Q: What does DFT (r2SCAN) give for CdS in No. 152 (remark: without LO-TO splitting)?
A: The highest-frequency Γ mode without LO–TO splitting is 298 cm⁻¹.
In the lab, CdS (F-43m) shows a highest zone-centre phonon of 246 cm⁻¹ (film, 4.1 nm, 100 K, in situ resonant Raman).

Task: estimate the hybrid DFT (HSE06) result for ordered Rb₀.₅Na₀.₅Mg₀.₇₅Zn₀.₂₅As in No. 42.
Answer: Zn–neighbour distance averaged over the 4 closest atoms 2.655 Å

Task: estimate the hybrid DFT (HSE06) result for ordered Mg₀.₂₅Zn₀.₇₅Te in No. 156.
Answer: calculated bandgap 2.26 eV
As measured, Mg0.25Zn0.75Te (alloy, F-43m) has a band gap of 2.4 eV (UV-vis-NIR transmittance).

Q: What does SevenNet-l3i5 (machine-learned potential) give for NiAs-type MgSe in No. 194?
A: The volume is 21.0 Å³/atom.

Task: estimate the DFT (PBEsol) result for Cu₂TiTe₃ in No. 44 (remark: without LO-TO splitting).
Answer: highest-frequency Γ mode without LO–TO splitting 280 cm⁻¹

Q: What does hybrid DFT (HSE06) give for ordered K₀.₅Na₁.₅Te in No. 115?
A: The electron effective mass is 0.25 m0.

Task: estimate the DFT (PBEsol) result for Cr4Mg in I4/m.
Answer: wavenumber of the lowest-lying optical phonon at the Brillouin zone centre (negative if imaginary) 180.4 cm⁻¹

Task: estimate the hybrid DFT (HSE06) result for Sb2AlNAs2 in P3m1.
Answer: wavenumber of the lowest-lying optical phonon at the Brillouin zone centre (negative if imaginary) 17.24 cm⁻¹